Computed values

hexagonal NbMoN2 (No. 174), -1.5% uniaxial strain parallel to [11-20] by DFT-PBEsol -> mean atomic volume 10.8 Å³/atom
WMo2ReSe8 (P-6m2) by PBE+D3(BJ) -> net spin moment 0.00 μB/atom
rhombohedral AuInBr4 (No. 166) by PBE+D3(BJ) -> E_form -0.49 eV atom⁻¹
Mg4CdZnAs4 (Pm), -1.5% biaxial strain in the (100) plane by HSE06@PBE -> theoretical band gap E_g 0.92 eV
rhombohedral GeBi2Te4 (No. 166), +1% equibiaxial strain in (0001) by DFT (LDA) -> hole effective mass (harmonic mean over directions) 0.048 m₀, energy relative to the unstrained structure 1.534 meV atom⁻¹, average in-plane stress (tensile positive) 0.771 GPa
B3 AlAs, +2.25% (001) biaxial strain, out-of-plane dimension fixed by GFN1-xTB (tight binding) -> energy relative to the unstrained structure 9.078 meV atom⁻¹, average in-plane stress (tensile positive) 2.870 GPa
rhombohedral SnSi4C5 (No. 160) by DFT-PBEsol -> effective mass of electrons 0.37 m₀
Cu2GePBi (P4mm) by PET-MAD-S 1.6 (machine-learned potential) (remark: without LO-TO splitting) -> top zone-centre optical mode 241 cm-1
Ga3AlP4 (R3m), at 1.5 GPa by r2SCAN+rVV10 -> effective mass of electrons 0.40 m₀
cubic MoRuSi (No. 216), at the lattice parameters of MoCoSi by DFT (LDA) -> density of states within about 0.2 eV of the Fermi energy 0.159 states/eV per atom, mean carrier speed at the Fermi energy 4.703 10⁵ m/s
Mg3Sb (Pm-3m) by rSCAN -> E_form -0.19 eV atom⁻¹
rhombohedral PdAu (No. 166), +1.6% equibiaxial strain in (0001) by EAM (force field) -> mean atomic volume 16.1 Å³/atom
monoclinic Ga2AlN3 (No. 8) by MACE-MPA-0 (machine-learned potential) -> energy difference ΔE with respect to the Imm2 ordered configuration 2.176 meV atom⁻¹
trigonal Hf2VCN2 (No. 164) by DFT-r2SCAN (remark: doubtful) -> theoretical band gap E_g 0.00 eV
GeSi2N4 (R3m), -1.2% uniaxial strain along [1-100] by DFT-PBE -> mean atomic volume 9.0 Å³/atom
monoclinic Sn4SSe2Te (No. 8) by DFT-PBE -> theoretical minimum vertical band gap 0.355 eV
hexagonal Ti3ReS8 (No. 187) by optB86b-vdW -> net spin moment 0.00 μB/atom
CoPtNi2Al4 (I4/mmm), -1.5% biaxial strain in the (001) plane by DFT-PBE -> a-axis lattice constant 5.845 Å, c-axis length 5.943 Å, density ρ 7.840 g cm⁻³, mean NN distance 2.545 Å, shortest bond length from Co to its first coordination sphere 2.545 Å, largest Co–ligand distance in the first coordination shell 2.545 Å
GeTiO3 (Pm-3m) by DFT-PBEsol -> bulk modulus K 198 GPa
15R-SiC (R3m) by DFT-r2SCAN -> hole effective mass (harmonic mean over directions) 0.593 m₀ [observed: SiC (6H, P63mc): hole mass 1 m_e (single overall value)]
trigonal GaAlNP (No. 156), +2% (0001) biaxial strain, out-of-plane dimension fixed by DFT-PBEsol -> lowest zone-center optical phonon frequency (negative if imaginary) 118.3 cm-1
Ni4MnCu3 (I4/mmm) by DFT-PBE -> a-axis lattice constant 5.118 Å, c-axis length 7.013 Å, density ρ 8.685 g cm⁻³, mean NN distance 2.519 Å
tetragonal Y6PbSn (No. 123) by SevenNet-l3i5 (machine-learned potential) -> E_form -0.35 eV atom⁻¹
thortveitite-type Cd2As2O7 by DFT-PBE -> a-axis lattice constant 7.114 Å, unit cell dimension b 9.216 Å, c-axis length 4.951 Å, density ρ 5.095 g cm⁻³, mean NN distance 1.815 Å, angle between the a and c axes of the conventional cell 102.2 ° [observed: a = 6.945, b = 9.037, c = 4.853 Å (X-ray diffraction, on the paper's own axes)]